Computed values

Compound, Symmetry, Functional, Isotropic Eliashberg Tc [K], measured
CaGe₃, I4/mmm, isotropic Eliashberg theory in r²SCAN, 7.0, superconducting temperature 6.8 K (on a sample synthesised at high pressure)
La3Au8Al3, C2/m, isotropic Eliashberg theory in r²SCAN, 0.7, -
Bi₂CoLa₄, I4/mmm, isotropic Eliashberg theory in r²SCAN, 2.0, -
Mo₂Sc₅C₇, Cmmm, isotropic Eliashberg theory in r²SCAN, 0.0, -
RuCaSi, P4/nmm, isotropic Eliashberg theory in r²SCAN, 0.0, -
DyAgTl2, I4/mmm, isotropic Eliashberg theory in r²SCAN, 0.4, -
La₂SeCl₂, R3̄m, isotropic Eliashberg theory in r²SCAN, 0.7, -
InCu₂Th, Fm3̄m, isotropic Eliashberg theory in r²SCAN, 0.8, -